{"compound": "N1 Zr6", "space_group": "P-31m", "system": "uniaxial strain ε = -1% along [11-20]", "method": "r2SCAN", "unit-cell parameter a [Å]": 5.684, "c-axis lattice parameter [Å]": 5.194, "crystal density [g/cm³]": 6.458, "average distance from each atom to its closest neighbor [Å]": 2.255, "minimum first-shell distance around Zr [Å]": 2.248, "d_max from Zr to its first coordination shell [Å]": 2.260}
{"compound": "Fe5RuPd4", "space_group": "Cmmm", "system": "-3% biaxial strain in the (100) plane", "method": "PBEsol", "unit-cell parameter a [Å]": 3.894, "unit-cell parameter b [Å]": 18.20, "c-axis lattice parameter [Å]": 3.557, "crystal density [g/cm³]": 10.62, "average distance from each atom to its closest neighbor [Å]": 2.531, "minimum first-shell distance around Fe [Å]": 2.498}
{"compound": "Ni2 P2 Sr1", "space_group": "I4/mmm", "system": "(110) in-plane biaxial strain of -1.2%", "method": "r2SCAN", "unit-cell parameter a [Å]": 3.886, "c-axis lattice parameter [Å]": 11.00, "crystal density [g/cm³]": 5.340, "average distance from each atom to its closest neighbor [Å]": 2.418, "minimum first-shell distance around P [Å]": 2.227, "d_max from P to its first coordination shell [Å]": 2.227}
{"compound": "Al1 Co4 Cu1 Ti2", "space_group": "P4/mmm", "system": "under 10 GPa pressure", "method": "PBEsol", "unit-cell parameter a [Å]": 3.836, "c-axis lattice parameter [Å]": 12.10, "crystal density [g/cm³]": 7.875, "average distance from each atom to its closest neighbor [Å]": 2.419, "average distance from the Al site to its 12 nearest neighbors [Å]": 2.520}
{"compound": "AgInSeS", "space_group": "R3m", "method": "HSE06", "unit-cell parameter a [Å]": 3.867, "c-axis lattice parameter [Å]": 19.79, "crystal density [g/cm³]": 6.486, "average distance from each atom to its closest neighbor [Å]": 2.725}
{"compound": "As2 Ba1 Sb1", "space_group": "C2/m", "method": "r2SCAN", "unit-cell parameter a [Å]": 10.39, "unit-cell parameter b [Å]": 8.050, "c-axis lattice parameter [Å]": 6.294, "crystal density [g/cm³]": 5.597, "average distance from each atom to its closest neighbor [Å]": 2.725, "conventional unit-cell parameter β [degrees]": 112.8}
{"compound": "Cl1 H3 Si1", "space_group": "Cmc21", "method": "HSE06+D3", "unit-cell parameter a [Å]": 7.132, "unit-cell parameter b [Å]": 5.632, "c-axis lattice parameter [Å]": 8.449, "crystal density [g/cm³]": 1.303, "average distance from each atom to its closest neighbor [Å]": 1.594}
{"compound": "V7Cr6", "space_group": "R-3m", "system": "+1.5% biaxial strain in the (0001) plane", "method": "r2SCAN", "unit-cell parameter a [Å]": 4.762, "c-axis lattice parameter [Å]": 25.45, "crystal density [g/cm³]": 6.664, "average distance from each atom to its closest neighbor [Å]": 2.422, "minimum first-shell distance around V [Å]": 2.275, "d_max from V to its first coordination shell [Å]": 2.991}
{"compound": "Ba2 O6 Sb1 Tl1", "space_group": "Fm-3m", "method": "HSE06", "unit-cell parameter a [Å]": 8.400, "crystal density [g/cm³]": 7.808, "average distance from each atom to its closest neighbor [Å]": 2.204, "minimum first-shell distance around Tl [Å]": 2.217, "d_max from Tl to its first coordination shell [Å]": 2.217}
{"compound": "spinel-type Li2MoO4", "method": "PBEsol", "unit-cell parameter a [Å]": 8.390, "crystal density [g/cm³]": 3.910, "average distance from each atom to its closest neighbor [Å]": 1.874, "observed": "a = 8.434 Å; Li2MoO4 (R-3): density 3.03 g/cm³ (single crystal)"}
{"compound": "Cu2 Ge1 O3", "space_group": "Imm2", "method": "r2SCAN", "unit-cell parameter a [Å]": 2.998, "unit-cell parameter b [Å]": 10.92, "c-axis lattice parameter [Å]": 4.341, "crystal density [g/cm³]": 5.789, "average distance from each atom to its closest neighbor [Å]": 1.822}
{"compound": "Ca5 Se6 Sr1", "space_group": "C2/m", "method": "HSE06", "unit-cell parameter a [Å]": 7.350, "unit-cell parameter b [Å]": 12.73, "c-axis lattice parameter [Å]": 7.349, "crystal density [g/cm³]": 3.902, "average distance from each atom to its closest neighbor [Å]": 2.961, "conventional unit-cell parameter β [degrees]": 109.5}
{"compound": "rosiaite (PbSb2O6)", "system": "uniaxial strain ε = +0.75% along [1-100]", "method": "PBEsol", "unit-cell parameter a [Å]": 5.360, "c-axis lattice parameter [Å]": 5.353, "crystal density [g/cm³]": 6.854, "average distance from each atom to its closest neighbor [Å]": 2.070, "minimum first-shell distance around Pb [Å]": 2.555, "d_max from Pb to its first coordination shell [Å]": 2.557, "observed": "unstrained PbSb2O6 (hexagonal, P-31m): a = 5.298, c = 5.375 Å (X-ray diffraction)"}
{"compound": "Ba1 Fe1 La1 Mg2", "space_group": "P4/mmm", "system": "chemically ordered, P4/mmm", "method": "r2SCAN", "unit-cell parameter a [Å]": 5.399, "c-axis lattice parameter [Å]": 4.852, "crystal density [g/cm³]": 4.470, "average distance from each atom to its closest neighbor [Å]": 2.776}
{"compound": "C2 Sc3", "space_group": "R-3m", "system": "under 10 GPa pressure", "method": "r2SCAN", "unit-cell parameter a [Å]": 3.281, "c-axis lattice parameter [Å]": 24.33, "crystal density [g/cm³]": 3.491, "average distance from each atom to its closest neighbor [Å]": 2.203, "minimum first-shell distance around C [Å]": 2.161, "d_max from C to its first coordination shell [Å]": 2.370}
{"compound": "Li4 Zn3", "space_group": "I4/mmm", "method": "r2SCAN", "unit-cell parameter a [Å]": 3.005, "c-axis lattice parameter [Å]": 23.77, "crystal density [g/cm³]": 3.465, "average distance from each atom to its closest neighbor [Å]": 2.653, "closest interatomic contact involving zinc [Å]": 2.623}